Calculations on Si2Ge5C (P-42m) with DFT-PBEsol yield a cell volume per atom of 19 A^3/atom.
Calculations on Al8PtCu3Ta4 (Immm, No. 71) with PET-OMat-S (machine-learned potential) yield a cell volume per atom of 16 A^3/atom.
When Nb (Im-3m) is measured, the volume is 18.56 Å³/atom (diffraction). With DFT (r2SCAN), we obtain for Nb (niobium metal) a cell volume per atom of 18 A^3/atom.
With DFT-PBE, we obtain for VTiO4 (Pmn2_1, No. 31) a cell volume per atom of 10 A^3/atom.